Formula & Symmetry & System & observed & Method & Remark & Theoretical bandgap [eV] \\
\hline
Na7AgB4O10 & P1 & - & - & PBE+D3 & - & 2.69 \\
calomel (HgCl) & - & +2% biaxial strain parallel to (100) & unstrained HgCl (I4/mmm): band gap = 3.5 eV & LDA (VWN) & - & 2.11 \\
Sc$_{5}$AlN$_{6}$ & No. 12 & +3% biaxial strain parallel to (001) & - & PBE & doubtful: the gap is so narrow that the bands may be crossed or inverted & 0.13 \\
Sc$_{2}$InGaO$_{6}$ & No. 164 & +1.5% [0001] uniaxial strain, lateral dimensions fixed & - & PBE & - & 1.96 \\
cubic LaAlO$_{3}$ & - & +3% biaxial strain parallel to (110) & unstrained LaAlO3 (perovskite, R-3c): band gap = 5.6 eV & GW (G0W0@PBEsol) & - & 4.52 \\
In$_{2}$GaSb$_{3}$ & No. 44 & [010] axis strained uniaxially by -0.8% & - & PBE & - & 0.00 \\
CuC$_{2}$N$_{2}$Se$_{2}$ & - & two-dimensional (2D) nanosheet, same cell size and shape as CuC$_{2}$N$_{2}$S$_{2}$ & - & r2SCAN+SOC & - & 0.00 \\
ferroelectric LiNbO3 & R3c & - & band gap = 4.0 eV (trigonal) & r2SCAN & - & 3.95 \\
Ge$_{2}$P$_{2}$Te & - & two-dimensional (2D) nanosheet, biaxial strain ε$_{∥}$ = -1.2% & - & PW91 & - & 0.00 \\
Fe$_{2}$Co$_{3}$Pt$_{3}$ & No. 47 & same cell size and shape as Fe$_{2}$Co$_{3}$Au$_{3}$ & - & PBE & - & 0.00 \\
InGa$_{2}$N$_{3}$ & No. 156 & - & - & PBEsol & - & 0.44 \\
Mg$_{3}$Si$_{2}$GeSb$_{6}$ & No. 157 & - & - & HSE06 & - & 0.00 \\
Ba$_{2}$Sc$_{4}$ZrTiO$_{12}$ & No. 6 & - & - & PBEsol & - & 2.54 \\
ScAs & No. 216 & - & ScAs (Fm-3m): band gap = 0 eV (metallic, no gap) & GW (G0W0@PBE) & - & 2.36 \\
Cs$_{2}$CdPbBr$_{6}$ & No. 225 & ε$_{biax}$ = +2% in the (001) plane, all other strains zero & - & PBE+D3(BJ) & - & 1.70 \\
NaLiTaNbO$_{6}$ & No. 146 & -3% biaxial strain parallel to (11$\bar{2}$0) & - & HSE06@PBE & - & 5.04 \\
rock-salt CuCl & - & - & CuCl (γ): band gap = 3.4 eV (direct) & r2SCAN & - & 1.18 \\
Ga$_{2}$AlAs$_{2}$Sb & No. 8 & - & - & HSE06@PBE & - & 0.70 \\
LiAuTa$_{2}$O$_{6}$ & No. 146 & - & - & r2SCAN & - & 1.96 \\
rutile-type FeF$_{2}$ & - & - & - & r2SCAN0 & - & 4.66 \\
GeSi$_{3}$O$_{8}$ & No. 5 & -2.25% biaxial strain parallel to (001) & - & PBE0@PBE & - & 7.56 \\
AgPt$_{3}$B & No. 191 & - & - & PW91 & - & 0.00 \\
zinc-blende ZnS & - & +1% biaxial strain parallel to (111) & unstrained ZnS (sphalerite, F-43m): band gap = 3.6 eV & GW (G0W0@LDA) & - & 3.03 \\
Hf2TiC3 & P-3m1 & +0.75% biaxial strain in the (0001) plane & - & LDA (VWN) & - & 0.00 \\